Calculated properties

## ZrCoGe [Pnma], (001) in-plane biaxial strain of +1%
WC results
electronic density of states near the Fermi level (within about 0.4 eV): 0.728 states/eV per atom

## manganese aluminum boride MAB phase, [001] axis strained uniaxially by +1%
r2SCAN results
V/N: 9 Å^3/atom
experiment: unstrained Mn2AlB2 (Cmmm): volume 9.35 Å³/atom (diffraction)